First-principles data

## Nb3Al2C (P4_132, no. 213)
AM05 results
remark: doubtful: it includes the strain energy of another functional's geometry
heat of formation: -0.5 eV per atom

## Hf3ZrCo4Ni4In4 (P-43m)
DFT-LDA results
remark: doubtful
heat of formation: -0.4 eV per atom

## Ba3LaO4 (Pmn21)
HSE results
remark: doubtful: it includes the strain energy of another functional's geometry
heat of formation: -2.7 eV per atom

## AlBiSe (P2_1/m, no. 11)
r²SCAN results
remark: doubtful: it includes the strain energy of another functional's geometry
heat of formation: -0.5 eV per atom

## CrRu2 (C2/m, no. 12)
DFT-LDA results
remark: doubtful: it includes the strain energy of another functional's geometry
heat of formation: 0.1 eV per atom

## BaGe7As10P2 (P-1, no. 2)
GGA-PBEsol results
heat of formation: -0.1 eV per atom

## TaTe4 (P4/mcc, no. 124)
GGA-PBEsol results
heat of formation: -0.3 eV per atom

## V3W3Mo2 (Immm)
r2SCAN+rVV10+SOC results
heat of formation: -0.1 eV per atom

## CoMg3In (P4/mmm, no. 123)
HSE results
heat of formation: 0.3 eV per atom

## Mg3S2Se (Immm, no. 71)
MACE-MPA-0 (machine-learned potential) results
heat of formation: -1.4 eV per atom

## Zr2Co2Cu (P4/mbm, no. 127)
GGA-PBEsol results
heat of formation: -0.2 eV per atom

## Y6MnSn2 (P-62m, no. 189)
HSE results
remark: doubtful: it includes the strain energy of another functional's geometry
heat of formation: -0.5 eV per atom

## CaNbVO6 (Cm)
GGA-PBEsol results
heat of formation: -2.8 eV per atom

## BaZn2Sb2 (P4/nmm)
PET-OMat-S (machine-learned potential) results
heat of formation: -0.5 eV per atom

## KRhTe2 (P-3m1, no. 164)
r2SCAN+D3(BJ) results
heat of formation: -0.8 eV per atom

## Ti2PtGe2 (P4/mbm)
BLYP results
remark: doubtful: it includes the strain energy of another functional's geometry
heat of formation: -0.5 eV per atom

## GdZnSn2 (P4/nmm, no. 129)
GGA-PBEsol results
heat of formation: -0.5 eV per atom

## Sr2Bi2NiTe2O12 (R-3, no. 148)
r²SCAN results
heat of formation: -1.8 eV per atom

## ordered PbS0.25Se0.5Te0.25 (P4/mmm, no. 123)
optPBE-vdW results
remark: doubtful: it includes the strain energy of another functional's geometry
heat of formation: -0.5 eV per atom

## PtSi (I4/mcm, no. 140)
SevenNet-l3i5 (machine-learned potential) results
heat of formation: -0.6 eV per atom
experimental value: PtSi (Pnma): formation enthalpy = -120 kJ/mol, or -0.62 eV/atom (298.15 K)

## Rh12CoNi3 (P4/mmm, no. 123)
HSE results
heat of formation: -0.1 eV per atom

## YIn5O9 (Cm)
SevenNet-l3i5 (machine-learned potential) results
heat of formation: -1.8 eV per atom

## ordered AlP0.5As0.25Sb0.25 (P3m1, no. 156)
r²SCAN results
heat of formation: -0.5 eV per atom

## Pt2Ag3 (P4_2/m, no. 84)
r2SCAN+SOC results
remark: doubtful: it includes the strain energy of another functional's geometry
heat of formation: 0.0 eV per atom